Calculated properties

formula; symmetry; case; experiment; method; calculated Eg (direct) [eV]
ordered Mg0.5Zn0.5O; P3m1; -3% (0001) biaxial strain; Mg0.5Zn0.5O (alloy, P63mc): band gap = 4.5 eV (film); TASK; 3.358